With DFT (LDA), we obtain for rhombohedral NaYSe2 [R-3m] an elastic constant C33 of 63.16 GPa, an elastic constant C44 of 26.51 GPa, a Poisson's ratio (Voigt–Reuss–Hill average) of 0.238, a longitudinal sound speed in the polycrystalline material of 4.245 km/s, an aggregate shear-wave velocity VS of 2.488 km/s and a Debye characteristic temperature from elastic data of 284.7 K.

With DFT-PBEsol, we obtain for tetragonal ZrWN [P4/nmm] an incompressibility of 179 GPa.

As measured, ZnS (sphalerite, F-43m) has a band gap of 3.54 eV (298 K). With DFT-PBE, we obtain for NaCl-type ZnS a computed band-gap energy of 0.00 eV.

With DFT-PBEsol, we obtain for body-centered cubic Nb (+1.5% biaxial strain in (001), no Poisson relaxation) an average nearest-neighbor distance ⟨dNN⟩ of 2.864 Å, a d_min(Nb–first shell) of 2.864 Å and a longest Nb–neighbour distance in the first coordination sphere of 2.864 Å.

Calculations on orthorhombic B3P2Sb [Imm2] with DFT-PBEsol yield a volumetric mass density of 4.470 g/cc, an average nearest-neighbor distance ⟨dNN⟩ of 1.994 Å, a lattice parameter a of 3.349 Å, a unit-cell edge length b of 10.06 Å, a c lattice constant of 4.766 Å and a ⟨dNN⟩ (B site, 4-fold coordination) of 2.064 Å.

With DFT-r2SCAN, we obtain for tetragonal KNa2CuO2 [I4mm] (under an applied pressure of 12 GPa) (remark: doubtful) a directionally averaged hole effective mass (harmonic mean) of 2.278 m0.

When LiBO2 (P21/c) is measured, the optical gap is 7.56 eV (vacuum-UV transmission cutoff). Calculations on tetragonal LiBO2 [I-42d] with DFT-PBE yield a computed band-gap energy of 7.78 eV.

Experiment gives C (diamond, 3-layer polytype, Fd-3m) at ambient pressure a Debye temperature of 1860 K (calorimetric, fitted where Cm = half of 3R). Experiment gives C (diamond, Fd-3m) at ambient pressure a Poisson's ratio of 0.07 (CVD), a longitudinal speed of sound of 18 km/s (293 K) and a transverse speed of sound of 12.3 km/s (derived from measured elastic constants). Calculations on cubic C [Fd-3m] (under an applied pressure of 6 GPa) with DFT-PBEsol yield a Poisson's ratio (Voigt–Reuss–Hill average) of 0.087, a longitudinal sound speed in the polycrystalline material of 18.20 km/s, an aggregate shear-wave velocity VS of 12.24 km/s and a Debye characteristic temperature from elastic data of 2247 K.

As measured, unstrained Pd (Fm-3m) has a volume of 14.75 Å³/atom (diffraction). With DFT (LDA), we obtain for face-centered cubic Pd (uniaxial [001] strain of -1.2%) an atomic volume of 14.0 A^3/atom.

Calculations on layered LiRhO2 [R-3m] (uniaxial [11-20] strain of +1.6%) with PW91 (remark: without LO-TO splitting) yield a top zone-centre optical mode of 485 1/cm.

Calculations on ε-HfH2 [I4/mmm] with DFT (LDA) yield a density of states N(E) averaged over approximately EF ± 0.2 eV of 0.164 states/eV per atom, a mean Fermi velocity ⟨vF⟩ of 5.105 10⁵ m/s, a Drude plasma energy ħω_p averaged over directions of 4.106 eV, an intraband plasma frequency ωp (E ∥ ab) of 4.066 eV, an intraband plasma energy for polarisation parallel to the c axis of 4.186 eV and a ρ × λ (directional average) of 18.38 10⁻¹⁶ Ω m².

Calculations on rhombohedral InAlO3 [R3m] ((0001) biaxial strain, ε = -1.5%) with PET-OMAD-S+D3(BJ) (machine-learned potential) yield a strain energy per atom of 5.644 meV atom⁻¹ and a mean in-plane stress σ∥ (positive = tensile) of -5.772 GPa.

Calculations on scheelite SrWO4 [I41/a] with PET-OMAD-S (machine-learned potential) yield a G_VRH of 30.36 GPa, a Young's modulus (Voigt–Reuss–Hill average) of 79.54 GPa, an elastic constant C11 of 116.8 GPa, an elastic constant C12 of 64.02 GPa, an elastic constant C13 of 42.93 GPa and an elastic constant C33 of 101.0 GPa.

With DFT-PBEsol, we obtain for B2 AlPt [Pm-3m] (remark: doubtful) a mean Fermi velocity ⟨vF⟩ of 10.08 10⁵ m/s.

With DFT-PBE, we obtain for Ti2AlC MAX phase ((0001) biaxial strain, ε = +1.5%) an atomic volume of 14.3 A^3/atom.

Calculations on trigonal HgMg2S3 [P3m1] with PET-OMAD-S (machine-learned potential) yield a ΔHf of -1.00 eV per atom.